{"formula": "Zn2B2O5", "sg": "P-1", "xc": "r2SCAN", "D_calc [g/cc]": 4.45, "E_hull (compound itself excluded from the hull) [meV atom⁻¹]": 53, "cohesive energy of the solid [eV per atom]": 5.44}
{"formula": "Tl₄CuO₂I₂", "sg": "Ibam", "xc": "r2SCAN", "atomic volume [Å³/atom]": 30.1}
{"formula": "scheelite-type SrMoO₄", "xc": "HSE06", "calculated electronic band gap [eV]": 5.23}
{"formula": "PbZrO3", "sg": "Pnma", "xc": "r2SCAN", "atomic volume [Å³/atom]": 15.2, "measured": "PbZrO3 (Pbam): volume = 14.25 Å³/atom (300 K, diffraction)"}